DFT (r2SCAN) predicts that cubic Pt7Cu (space group #225) (at 2.5 GPa) has a lattice parameter along the a axis of 7.788 Å, a density ρ of 20.09 g/cm³, a ⟨d_NN⟩ of 2.754 Å, a smallest first-neighbour distance of copper of 2.754 Å, a maximum first-shell bond length around copper of 2.754 Å and a relative volume variation of -0.930 %. In the lab, Pt7Cu (kitagohaite, Ca7Ge type, Fm-3m) at ambient pressure shows a = 7.789 Å (powder XRD) and a density of 19.958 g/cm³ (calculated from X-ray cell).
DFT (r2SCAN) gives trigonal Ba3SrNb2O9 (space group #164) a lattice parameter along the a axis of 5.959 Å, a unit-cell edge length c of 7.653 Å, a density ρ of 5.851 g/cm³, a ⟨d_NN⟩ of 2.173 Å, a smallest first-neighbour distance of niobium of 1.894 Å and a maximum first-shell bond length around niobium of 1.894 Å.
DFT (r2SCAN) gives tetragonal Zr2RuGe2 (space group #127) (+1% uniaxial strain along [110]) a lattice parameter along the a axis of 6.502 Å, a unit-cell edge length c of 4.153 Å, a density ρ of 8.113 g/cm³, a ⟨d_NN⟩ of 2.593 Å, a smallest first-neighbour distance of zirconium of 2.706 Å and a maximum first-shell bond length around zirconium of 3.410 Å.
DFT (r2SCAN) predicts that monoclinic Pd3PtNi6 (space group #6) (Pm order with 18% unlike pairs) has a lattice parameter along the a axis of 6.335 Å, a lattice constant b of 2.660 Å, a unit-cell edge length c of 7.709 Å, a density ρ of 11.41 g/cm³ and a ⟨d_NN⟩ of 2.498 Å.
hybrid DFT (HSE06) predicts that orthorhombic ordered Cs2AgP0.5As0.5 (space group #38) (-0.8% biaxial strain in the (100) plane) has a lattice parameter along the a axis of 6.557 Å, a lattice constant b of 11.02 Å, a unit-cell edge length c of 8.072 Å, a density ρ of 4.859 g/cm³, a ⟨d_NN⟩ of 3.089 Å and a smallest first-neighbour distance of cesium of 3.700 Å.
r2SCAN+D3(BJ) gives monoclinic C4H4N8 (space group #14) (at 4 GPa) a lattice parameter along the a axis of 7.215 Å, a lattice constant b of 4.991 Å, a unit-cell edge length c of 8.795 Å, a density ρ of 1.976 g/cm³, a ⟨d_NN⟩ of 1.184 Å and a smallest first-neighbour distance of nitrogen of 1.247 Å. Experimentally, C4H4N8 (P21/c) has a = 7.488, b = 5.266 Å (single crystal, 93 K, single-crystal X-ray diffraction, on the paper's own axes).
DFT (PBEsol) gives tetragonal Co4Rh5Zn (space group #123) a lattice parameter along the a axis of 2.634 Å, a unit-cell edge length c of 17.72 Å, a density ρ of 11.02 g/cm³, a ⟨d_NN⟩ of 2.544 Å, a smallest first-neighbour distance of cobalt of 2.518 Å and a maximum first-shell bond length around cobalt of 2.634 Å.
HSE06+D3 predicts that monoclinic C7H3F2N (space group #11) has a lattice parameter along the a axis of 3.777 Å, a lattice constant b of 7.500 Å, a unit-cell edge length c of 10.77 Å, a density ρ of 1.519 g/cm³, a ⟨d_NN⟩ of 1.197 Å and a cell angle beta (conventional cell) of 94.65 deg.
r2SCAN+D3(BJ) gives TaTi2Se4Te2 (space group P3m1) (+1% biaxial strain in the (0001) plane) a lattice parameter along the a axis of 3.586 Å, a unit-cell edge length c of 20.05 Å, a density ρ of 6.304 g/cm³, a ⟨d_NN⟩ of 2.658 Å, a smallest first-neighbour distance of titanium of 2.593 Å and a maximum first-shell bond length around titanium of 2.604 Å.
r2SCAN+D3(BJ) gives monoclinic NbTe2 (space group C2/m) a lattice parameter along the a axis of 14.67 Å, a lattice constant b of 3.665 Å, a unit-cell edge length c of 9.390 Å, a density ρ of 7.324 g/cm³, a ⟨d_NN⟩ of 2.741 Å and a cell angle beta (conventional cell) of 110.3 deg. In experiments on it, a = 19.436, b = 3.645, c = 9.327 Å (single crystal, 295 K, single-crystal XRD, on the paper's own axes) and the density is 7.6 g/cm³.
DFT (PBEsol) predicts that tetragonal CeAsSb (space group #129) has a lattice parameter along the a axis of 4.174 Å, a unit-cell edge length c of 8.417 Å, a density ρ of 7.629 g/cm³ and a ⟨d_NN⟩ of 2.911 Å.
DFT (r2SCAN) gives triclinic Cd2Hg4Se3S3 (space group #1) (+1% biaxial strain in the (010) plane) a lattice parameter along the a axis of 7.476 Å, a lattice constant b of 7.362 Å, a unit-cell edge length c of 7.483 Å, a density ρ of 6.753 g/cm³, a ⟨d_NN⟩ of 2.591 Å and a smallest first-neighbour distance of selenium of 2.652 Å.
DFT (r2SCAN) predicts that V5MnSi2 (space group P-4m2) (+1.5% uniaxial strain along [001]) has a lattice parameter along the a axis of 4.600 Å, a unit-cell edge length c of 4.704 Å, a density ρ of 6.103 g/cm³, a ⟨d_NN⟩ of 2.380 Å, a smallest first-neighbour distance of manganese of 2.352 Å and a maximum first-shell bond length around manganese of 2.828 Å.
DFT (r2SCAN) predicts that tetragonal HfCuGeSi (space group #129) has a lattice parameter along the a axis of 3.722 Å, a unit-cell edge length c of 8.996 Å, a density ρ of 9.136 g/cm³ and a ⟨d_NN⟩ of 2.545 Å.
DFT (r2SCAN) predicts that monoclinic V2Cr2C3 (space group #12) has a lattice parameter along the a axis of 9.636 Å, a lattice constant b of 2.896 Å, a unit-cell edge length c of 5.026 Å, a density ρ of 5.902 g/cm³, a ⟨d_NN⟩ of 1.966 Å and a cell angle beta (conventional cell) of 104.0 deg.
DFT (r2SCAN) predicts that Na3Mn2BiO6 (space group C2) has a lattice parameter along the a axis of 5.798 Å, a lattice constant b of 9.325 Å, a unit-cell edge length c of 5.830 Å, a density ρ of 5.489 g/cm³, a ⟨d_NN⟩ of 2.065 Å and a cell angle beta (conventional cell) of 111.8 deg.
DFT (r2SCAN) predicts that orthorhombic WSi2 (space group #62) (-0.8% biaxial strain in the (001) plane) has a lattice parameter along the a axis of 6.021 Å, a lattice constant b of 3.314 Å, a unit-cell edge length c of 8.384 Å, a density ρ of 9.530 g/cm³, a ⟨d_NN⟩ of 2.484 Å and a smallest first-neighbour distance of silicon of 2.396 Å. Experimentally, unstrained WSi2 (tetragonal, I4/mmm) has a density of 9.857 g/cm³.
DFT (r2SCAN) gives trigonal Ta3CrAl2C2 (space group #156) (+2% biaxial strain in the (0001) plane) a lattice parameter along the a axis of 3.097 Å, a unit-cell edge length c of 13.31 Å, a density ρ of 10.11 g/cm³, a ⟨d_NN⟩ of 2.282 Å, a smallest first-neighbour distance of chromium of 2.013 Å and a maximum first-shell bond length around chromium of 2.013 Å.
DFT (r2SCAN) predicts that tetragonal PdNi2Si2 (space group #139) (at 2 GPa) has a lattice parameter along the a axis of 3.575 Å, a unit-cell edge length c of 10.03 Å, a density ρ of 7.251 g/cm³, a ⟨d_NN⟩ of 2.359 Å, a smallest first-neighbour distance of silicon of 2.257 Å and a maximum first-shell bond length around silicon of 2.260 Å.
DFT (r2SCAN) predicts that monoclinic In3PAsSb (space group #6) (-3.6% uniaxial strain along [100]) has a lattice parameter along the a axis of 7.319 Å, a lattice constant b of 4.442 Å, a unit-cell edge length c of 10.77 Å, a density ρ of 5.426 g/cm³, a ⟨d_NN⟩ of 2.615 Å and a smallest first-neighbour distance of antimony of 2.762 Å.
DFT (PBEsol) predicts that Co3CuNi4 (space group P2/m) has a lattice parameter along the a axis of 4.913 Å, a lattice constant b of 3.483 Å, a unit-cell edge length c of 5.457 Å, a density ρ of 9.387 g/cm³, a ⟨d_NN⟩ of 2.424 Å and a cell angle beta (conventional cell) of 115.8 deg.
DFT (r2SCAN) predicts that orthorhombic Zr3AlN (space group #63) (+3% uniaxial strain along [001]) has a lattice parameter along the a axis of 3.349 Å, a lattice constant b of 11.45 Å, a unit-cell edge length c of 9.257 Å, a density ρ of 5.887 g/cm³, a ⟨d_NN⟩ of 2.403 Å and a smallest first-neighbour distance of zirconium of 2.249 Å. When Zr3AlN (Cmcm) is measured, a = 3.369, b = 11.498, c = 8.982 Å (single crystal, single-crystal X-ray diffraction, on the paper's own axes).
DFT (r2SCAN) predicts that orthorhombic LaNiSnSi (space group #63) has a lattice parameter along the a axis of 4.305 Å, a lattice constant b of 17.77 Å, a unit-cell edge length c of 4.347 Å, a density ρ of 6.881 g/cm³, a ⟨d_NN⟩ of 2.612 Å and a smallest first-neighbour distance of silicon of 2.373 Å.
DFT (r2SCAN) gives tetragonal PbSn2ZnTe4 (space group #99) a lattice parameter along the a axis of 4.454 Å, a unit-cell edge length c of 12.62 Å, a density ρ of 6.766 g/cm³, a ⟨d_NN⟩ of 2.972 Å, a smallest first-neighbour distance of tin of 2.945 Å and a maximum first-shell bond length around tin of 3.643 Å.